When V2O5 (Pmmn) is measured, the volume is 12.65 Å³/atom (diffraction). With r2SCAN+U, we obtain for V₂O₅ in Fdd2 a volume of 18.2 Å³/atom.
With r2SCAN+U+rVV10, we obtain for Cu₃Ta₂O₈ in P1̄ a largest atomic moment of 0.72 μB, a magnetisation of 0.00 T and a lead of parallel spins over the best other order of -6 meV per magnetic atom.
With r2SCAN+rVV10, we obtain for AlOsNF₆ in C2/m a net moment of 0.00 μB/atom.
With HSE06, we obtain for GaHfSe3 in P63/mmc a calculated least direct gap of 1.94 eV and a calculated band gap with spin-orbit coupling of 0.84 eV.
With r2SCAN+rVV10, we obtain for ordered Hg₀.₂₅Zn₀.₇₅Te in Pm a net moment of 0.00 μB/atom.
With a learned potential, in random cells that it relaxed and DFT didn't, we obtain for Ti₄MoN₅ in I4/m (pair: Mo Ti) an ordering energy by a learned potential, in cells that it relaxed and DFT didn't of -3 meV per atom.
Calculations on the (001) surface of SrRh in I41/amd with r2SCAN yield a surface energy of 0.47 J/m2.
With r2SCAN, we obtain for TlTaNb₁₂O₃₃ in Pmmm a density of 4.69 g/cm³, an energy above competing phases of 27 meV/atom and a cohesive energy of 6.67 eV/atom.